First-principles data

* Bi3Se4 in R-3m, +0.8% uniaxial strain along [1-100]: DFT-LDA volume 27.4 Å³/atom; vs measured: unstrained Bi3Se4 (R-3m): volume = 29.67 Å³/atom (diffraction)
* CoPd<sub>2</sub>Ni<sub>3</sub> in C2, ε_[001] = -2%, uniaxial: MACE-MPA-0 (machine-learned potential) volume 12.6 Å³/atom